## tetragonal LaCoC in P42/mmc, No. 131, Gd substitutional on La (Gd_{La}), 1 out of 8
DFT-PBEsol results
substitution energy E_sub: -0.31 eV

## orthorhombic Co4Al3Ge in Pmmm, No. 47
DFT-PBEsol results
density of electronic states g(E) within roughly 0.4 eV on either side of the Fermi level: 0.531 states/eV per atom
DOS spin polarization near EF: 24.86 %
maximum spin magnetic moment on a single atom: 0.446 μB

## orthorhombic Y3WO7 in C2221, No. 20
DFT-HSE06 results
density of electronic states g(E) within roughly 0.4 eV on either side of the Fermi level: 0.166 states/eV per atom

## rhombohedral Fe3PtN in R-3m, No. 166, O substitutional on N (O_{N}), 1 out of 7
DFT-r2SCAN results
lattice constant a: 5.446 angstrom
c-axis lattice parameter: 6.669 angstrom
average nearest-neighbor distance at the 6-coordinate dopant site: 1.979 angstrom
relative change in volume per atom: 0.290 %

## monoclinic ordered Cd0.2Hg0.8S in Cm, No. 8, (010)-oriented surface, film thickness 4.2 Å
DFT-r2SCAN results
ionisation energy: 5.82 eV

## tetragonal Ta3WMn2 in P4/mmm, No. 123, (110)-oriented surface, film thickness 8.7 Å
DFT-HSE06 results
calculated bandgap energy: 0.00 eV

## triclinic Rb4In2S5 in P-1, No. 2, N substitutional on S (N_{S}) (site 3 of 5), 10% N doping
DFT-HSE06 results
lattice constant a: 7.617 angstrom
unit cell dimension b: 9.460 angstrom
c-axis lattice parameter: 10.82 angstrom
average nearest-neighbor distance at the 2-coordinate dopant site: 2.175 angstrom
relative change in volume per atom: -2.199 %

## Ba4SbI5 in C2/m, (010) surface, 10.1 Å film
DFT-r2SCAN results
calculated smallest direct gap: 1.506 eV

## Pd2TeSe6 in P-31m, (0001) surface, 4.8 Å film
DFT-r2SCAN results
specific surface energy: 0.10 J/m²

## trigonal Ba5Ta4O15 in P-3m1, No. 164
DFT-PBEsol results
lattice constant a: 5.763 angstrom
c-axis lattice parameter: 11.76 angstrom
observed: a = 5.789, c = 11.82 Å (298 K, powder X-ray diffraction)

## monoclinic GeSi8C in Cm, No. 8, Sn substitutional on Si (Sn_{Si}) (site 5 of 8), 3.12% Sn doping
DFT-r2SCAN results
lattice constant a: 19.44 angstrom
unit cell dimension b: 3.716 angstrom
c-axis lattice parameter: 5.266 angstrom
average nearest-neighbor distance at the 4-coordinate dopant site: 2.520 angstrom
relative change in volume per atom: 1.516 %

## orthorhombic LaPd2GeSb in Cmme, No. 67, Pb substitutional on Ge (Pb_{Ge}), 1 out of 6
vdW-DF-C09 results
density of electronic states g(E) within roughly 0.4 eV on either side of the Fermi level: 0.451 states/eV per atom

## hexagonal VSn2 in P6222, No. 180
BLYP results
remark: doubtful: it includes the strain energy of another functional's geometry
formation energy from the elements: 0.46 eV atom⁻¹

## orthorhombic Ti5In6 in Immm, No. 71, neutral Ti-site vacancy (V_{Ti}) (site 3 of 3), Ti-rich environment, 33 atoms per supercell
DFT-HSE06 results
remark: doubtful: it includes the strain energy of another functional's geometry
E_form: 1.76 eV

## monoclinic YFe4Ni8 in C2/m, No. 12, neutral Fe-on-Ni antisite (Fe_{Ni}) (14-fold site), 26-atom supercell, referenced to the pure elements
r2SCAN+rVV10 results
remark: doubtful: it includes the strain energy of another functional's geometry
E_form: -0.13 eV

## hexagonal LuFe4B in P6/mmm, No. 191
DFT-r2SCAN results
lattice constant a: 5.016 angstrom
c-axis lattice parameter: 7.004 angstrom
observed: a = 4.994 Å (CeCo4B type, 298 K)